Computed values

crystal, symmetry, case, functional, remark, result, expt.
Ta2NiAl3, #194, -, DFT-PBEsol, -, room-temperature resistivity 16.8 micro-ohm cm, -
ZrNiSi, Imma, -, DFT-HSE06, without LO-TO splitting, maximum zone-center phonon frequency (no LO-TO splitting) 422 1/cm, -
IrAsTe, #198, -, vdW-DF2, -, ΔH_f -0.29 eV/atom, -
Sr5AsP7, Cm, -, DFT-PBEsol, -, lowest zone-centre optic mode frequency (negative when imaginary) 57.86 1/cm, -
TaNbSi2C4, P3m1, -, DFT-PBEsol, -, room-temperature resistivity 108.4 micro-ohm cm, -
SrZnC2O6, #148, "(10-10) biaxial strain, ε_∥ = +1.5%, ε_⊥ = 0", BEEF-vdW, -, calculated min. direct gap 4.391 eV, -
LaAu2ZnSi, #119, lattice parameters set to LaAu2ZnAl values, DFT-PBEsol, -, out-of-plane (c-axis) ρλ product 22.12 10⁻¹⁶ Ω m², -
HfZrSn2O8, C2, -, DFT-PBEsol, -, average ε_∞ 5.127; long-wavelength refractive index n_∞ averaged over polarisation directions 2.264, -
SbAsO4, #109, -, MS-B86bl, -, calculated band gap 0.94 eV, -
Rb2HCl, #123, -, PET-OMAD-S (machine-learned potential), -, polycrystalline shear wave velocity 1.831 km/s; Debye temperature (elastic) 189.9 K, -
BaSr2LaO4, #8, -, DFT-PBEsol, -, DOS within ~0.4 eV of E_F 0.215 states/eV per atom; G_Hill 54.06 GPa; modulus of elasticity (Hill average) 136.7 GPa; highest Γ-point phonon frequency of the simulation cell 370.1 1/cm; ΔE_mix vs. C2/m Ba3LaO4 and C2/m Sr3LaO4 1.833 meV/atom; ν_H 0.264, -
CaZn2As2, #164, -, DFT-r2SCAN, -, volume 20.9 Å3/atom, volume 21.03 Å³/atom (diffraction)